Simulation summary

Formula; Space group; System; measured; Method; Result
orthorhombic FrCuPaS3; Cmcm, no. 63; -; -; r2SCAN+rVV10; "n-type DOS effective mass 12 m_0; conduction band effective density of states Nc at room temperature 1e+21 cm⁻³; splitting between the lowest CB and the next like-spin CB 0.00 eV; mh 37 m_0; hole DOS effective mass 22 m_0; effective density of states in the valence band at room temperature 2.5e+21 cm⁻³"
tetragonal La2RhPt3Zn4; P-4m2, no. 115; -; -; r2SCAN; "average net Bader charge per La atom 1.68 e; average net Bader charge per Rh atom -0.67 e; average net Bader charge per Pt atom -1.28 e; average net Bader charge per Zn atom 0.28 e"
trigonal AgGa2Al; P3m1, no. 156; -; -; r2SCAN; "aluminum 3p occupation number per atom 1.9; occupied Al 3p band centre relative to EF -4.78 eV"
TlCaCeBr6; P-31c; -; -; r2SCAN+U; atomic volume 39 Å^3/atom
La2AlRhO6; Fm-3m; -; -; r2SCAN; "average net Bader charge per La atom 2.16 e; average net Bader charge per Al atom 2.60 e; average net Bader charge per Rh atom 1.40 e; average net Bader charge per O atom -1.39 e"
cubic Ca12Bi4N3S; Im-3m, no. 229; -; -; r2SCAN+rVV10; bulk modulus B0 54 GPa
tetragonal YFeRuGe2; I-4m2, no. 119; Ru-99 Moessbauer spectrometry; -; r2SCAN; "chemical isomer shift of Ru relative to ruthenium metal -0.43 mm/s; e²qQ for Ru 0.03 mm/s; Vzz(Ru) 0.38 ×10²¹ V/m²; Ru quadrupolar asymmetry parameter ηQ 0.43"
Ba2ZnAl4Si3; P-4m2; -; -; r2SCAN; "absorption cross section per unit volume of a small sphere in water from 400 to 700 nm 13 μm²/μm³; absorption cross section per unit volume of a small sphere in water from 700 to 1350 nm 4.5 μm²/μm³"
NaV5Te8; Cm; -; -; r2SCAN+rVV10; atomic volume 26 Å^3/atom
monoclinic CsK2Mn(PO4)2; C2/m, no. 12; -; -; r2SCAN+U; "modulus of the potassium nuclear quadrupole coupling e²Qq/h 0.488 MHz; maximum potassium nuclear quadrupole resonance (NQR) frequency 0.252 MHz; Vzz(Mn) -2.08 ×10²¹ V/m²; Mn quadrupolar asymmetry parameter ηQ 0.82; modulus of the manganese nuclear quadrupole coupling e²Qq/h 16.6 MHz; maximum manganese nuclear quadrupole resonance (NQR) frequency 4.52 MHz"
orthorhombic MgZr2Ta; Pmmm, no. 47; -; -; r2SCAN; "DOS at the Fermi level (SOC included) 1.17 per eV per atom; atomisation energy per atom including spin-orbit effects 5.00 eV atom⁻¹"
Sc2MgZnGa2; P-6m2; -; -; r2SCAN; total magnetic moment per atom 0.0 μ_B/atom
orthorhombic NaLi2In6; Immm, no. 71; -; -; r2SCAN; "In 5s contribution to N(EF) in states per eV per In atom 0.032; In 5p contribution to N(EF) in states per eV per In atom 0.32"
orthorhombic Sr2CoFeO6; Cmmm, no. 65; -; SrFe0.5Co0.5O3 (alloy, Pm-3m): saturation moment per atom 0.604 μB; r2SCAN+U; total magnetic moment per atom 0.7 μ_B/atom
Fe3CoPt6; P21/m; -; -; r2SCAN; local magnetic moment on Co 2.22 Bohr magnetons
orthorhombic La3Rh2Sn7; Cmmm, no. 65; -; -; r2SCAN; "Vzz(Rh) -1.99 ×10²¹ V/m²; Rh quadrupolar asymmetry parameter ηQ 0.09"